DFT results

CdI2-type HfS2, at 1 GPa / r2SCAN+rVV10 / computed energy band gap: 1.22 eV; vs expt.: HfS2 (P-3m1): band gap = 1.96 eV (n-type)
Sc2InAuO6 in P-1 / r2SCAN+D3(BJ) / average high-frequency dielectric constant: 5.287 / directionally averaged long-wavelength refractive index: 2.299
A15 Nb3Rh, -1% biaxial strain in the (111) plane / HSE06 / computed energy band gap: 0.00 eV; vs expt.: unstrained Nb3Rh (A15, Pm-3n): band gap = 0 eV (a metal, no gap)
LiAlSe2 in #122 / r2SCAN0 / computed energy band gap: 4.89 eV; vs expt.: LiAlSe2 (Pna21): band gap = 3.6 eV (powder, optical band gap)
BCT-ZnO, +0.8% uniaxial strain along [001] / HSE06 / computed energy band gap: 2.36 eV; vs expt.: unstrained ZnO (wurtzite, P63mc): band gap = 3.35 eV (300 K, direct)
LT-ZrMo2O8, +0.8% biaxial strain in the (001) plane / PBEsol / εs: 12.5
CaO2 in #63, -3% biaxial strain in the (001) plane / PBEsol / computed energy band gap: 2.37 eV
Ru7Al in #225 / RPA@r2SCAN / heat of formation: 0.02 eV atom⁻¹
Sn3PtS6Se2 in P3m1, -1.2% uniaxial strain along [11-20] / r2SCAN+D3(BJ) / atomic volume: 22.7 Å³ per atom
Co2MnNiB2 in #42, +2.25% shear strain between [001] and [100] / r2SCAN / magnetic moment: 1.08 μB/atom
beta-TiCu3 / PET-OMAD-S (machine-learned potential) / atomic volume: 12.4 Å³ per atom
PdPt2In3 in #164 / HSE06 / computed energy band gap: 0.00 eV
Ta2CrFe in #225, +1% biaxial strain in the (001) plane / r2SCAN / computed energy band gap: 0.00 eV
NaBeSb in P4/nmm / r2SCAN / harmonic average of the effective mass of holes over crystal directions: 0.248 m₀
Cs2BaCd2Se4 in #12, +3.6% uniaxial strain along [100], other dimensions held / r2SCAN / εs: 10.6
L10-ordered IrMn, +1.5% uniaxial strain along [001] / HSE06 / density of electronic states g(E) within roughly 0.4 eV on either side of the Fermi level: 0.764 states/eV per atom / maximum zone-centre vibrational frequency of the computational cell: 244.2 cm⁻¹ / maximum atom-resolved spin moment: 4.209 μB / E_strain: 1.247 meV atom⁻¹ / tension-positive uniaxial stress: 1.845 GPa